First-principles data

BaSr3Ca4Sn4 (Pm) / HSE06 hybrid DFT / density 3.970 g/cm³ / mean distance to the nearest neighbour 3.319 Å / lattice constant a 8.579 Å / lattice constant b 5.208 Å / lattice constant c 9.691 Å / β of the conventional cell 90.31 °
MnFe3PtNi3 intermetallic (P4mm), (110) surface, 5.5 Å slab / HSE06 hybrid DFT (remark: doubtful: it includes the strain energy of another functional's geometry) / surface energy 1.9 J/m2
NbMoSn4 intermetallic (I4/mcm) / DFT (PBEsol) / bulk modulus 118 GPa
AgP2VS6 (P2/c), two-dimensional crystal, 1 monolayer / HSE06+D3(BJ) (remark: not the ground state) / calculated band gap 1.6 eV
NbNi2Al3 intermetallic (P4/mmm) / PET-OMat-S (machine-learned potential) / bulk modulus 155 GPa
NaCl-type indium(II) selenide, (001) surface, 11.6 Å slab / vdW-DF-cx (remark: doubtful) / work function 4.4 eV; vs experimental value: InSe (R3m): work function 4.5 eV ((001) face, XPS secondary-electron cutoff)
La2YLuO4Te2 (Amm2) / r2SCAN+rVV10 / hole mass (harmonic mean over directions) 0.499 m_e / energy of mixing from LaYO2Te and LaLuO2Te in the I4mm structure -0.072 meV/atom
In4N3As (Cm), germanium substituting for indium (next to 4 N), 1 out of 16 / HSE06 hybrid DFT / density of states within about 0.4 eV of the Fermi level 0.057 states/eV per atom
VAl12 intermetallic (Im-3) / r2SCAN meta-GGA / density of states within about 0.4 eV of the Fermi level 0.488 states/eV per atom
MgHfBi intermetallic (P4/nmm), (100) surface, 10.8 Å slab / r2SCAN+SOC / density of states within about 0.2 eV of the Fermi level 0.436 states/eV per atom
FeRuAl6 intermetallic (Pmn21) / r2SCAN meta-GGA / onset of strong absorption (10 per μm) 1.090 eV / reflectance at 589 nm 46.38 % / refractive index at 589 nm 4.692 / extinction coefficient at 193 nm 2.623
stannite Cu2CdGeSe4 (I-42m), Ca substituting for Cu, 1 in 8 / r2SCAN meta-GGA / lattice constant a 5.840 Å / lattice constant c 11.33 Å / mean distance from the doped site to its 4 nearest neighbours 2.776 Å / change in volume per atom 4.585 %
Sn2GeSiO8 (Imm2), tungsten substituting for tin (site 2 of 2), 1 out of 8 / HLE17 / net spin moment of the cell 1.927 μB / largest spin moment on one atom 1.615 μB
W4S4TeSe3 (Cm) / PET-MAD-S 1.6+D3(BJ) (machine-learned potential) / shear modulus (Hill average) 37.11 GPa / Young's modulus (Hill average) 91.49 GPa / highest zone-centre vibration of the computed cell 421.7 cm⁻¹ / energy of mixing from WSSe and WSTe in the P-6m2 structure 1.006 meV/atom / Poisson's ratio (Hill average) 0.233
tantalum niobium carbide (Ta5NbC3) (P3m1), molybdenum substituting for tantalum (site 4 of 5), 1 out of 20 / r2SCAN meta-GGA / density of states within about 0.4 eV of the Fermi level 0.287 states/eV per atom
TiPdZn2 intermetallic (F-43m), neutral palladium on the zinc site (next to 4 Pd and 4 Zn), 32-atom supercell / r2SCAN meta-GGA / density of states within about 0.4 eV of the Fermi level 0.534 states/eV per atom
thorium chromium sulfide (ThCrS3) (Pnma), (100) surface, 7.1 Å slab / r2SCAN meta-GGA (remark: not the ground state) / net magnetic moment 0.8 μB/atom
Ti2Ru (I4/mmm), (100) surface, 7.6 Å film / BEEF-vdW / work function 3.8 eV
TlCrO2Cl2 (Pmm2) / PBEsol+DMFT / largest lasting moment of a d shell in the paramagnet 2.971 μB / largest instantaneous moment of a d shell 3.121 μB
niobium cobalt germanide (Nb2Co3Ge) (P63/mmc), (10-10) surface, 8.4 Å slab / DFT (PBEsol) / work function 4.4 eV
Y4CuZn2Ga (R-3m), (11-20) surface, 7.4 Å film / HSE06 hybrid DFT / density of states within about 0.2 eV of the Fermi level 0.657 states/eV per atom
Zr8Au intermetallic (I4/mmm), (001) surface, 8.4 Å slab / r2SCAN+SOC / surface energy 1.5 J/m2
BaMg2PtAu intermetallic (Fmm2) / rev-vdW-DF2 / calculated band gap 0.0 eV
C14 Laves phase ScTc2 (P63/mmc), magnesium substituting for scandium, 1 out of 12 / r2SCAN meta-GGA / density of states within about 0.4 eV of the Fermi level 0.815 states/eV per atom